compound & space group & theory & shear sound speed (polycrystalline) [km s⁻¹] & θ$_D$^el [K] & expt. \\
\hline
NbNi$_2$ & Immm, #71 & PBEsol & 2.720 & 391.5 & - \\
GaAlAsSb & Pmc2$_1$, #26 & PBEsol & 2.664 & 299.0 & - \\
InGa2P2As & I-4m2 & PBEsol & 2.943 & 344.4 & - \\
TaNbV3 & Cm & PET-MAD-S 1.6 (machine-learned potential) & 1.797 & 242.9 & - \\
CsBr & R3m, #160 & r²SCAN & 1.162 & 106.1 & CsBr (CsCl type, Pm-3m): transverse speed of sound 1.413 km/s (single crystal, 286 K, Hill average of single-crystal constants, ultrasonic pulse); CsBr (Pm-3m): Debye temperature 148.8 K (from elastic constants, elastic constants at 4.2 K) \\
GaAl4N5 & R3m & PBEsol & 5.473 & 822.5 & - \\
Fe$_4$AlGe$_3$ & Im-3m, #229 & MACE-MPA-0 (machine-learned potential) & 3.254 & 477.8 & - \\
CoPt4 & I4/m & PBEsol & 2.222 & 306.1 & - \\